According to GFN1-xTB (tight binding), a two-dimensional crystal of ordered MoS0.5Se1.5 (biaxial in-plane strain ε = +1.5%) has a harmonic mean of the directional hole effective masses of 1.594 m₀, a strain energy Es of 4.311 meV/atom and a mean in-plane stress (σxx + σyy)/2 (negative in compression) of 1.392 N/m.
At the PBEsol+D3(BJ) level, a sheet of BiSbTe3 (+1.6% biaxial strain in its plane) shows an ionisation energy of 5.1 eV.
At the PBE0 level, ordered Ga0.5Al1.5O3 (space group R3) shows a calculated band gap Eg of 7.1 eV. Experimentally, Ga0.5Al1.5O3 (alloy, R-3c) has a band gap of 7.88 eV (film, XPS energy-loss onset).
According to r2SCAN meta-GGA, Bi2SbTe3 (space group P-3m1) has a cell volume per atom of 33 Å³/atom.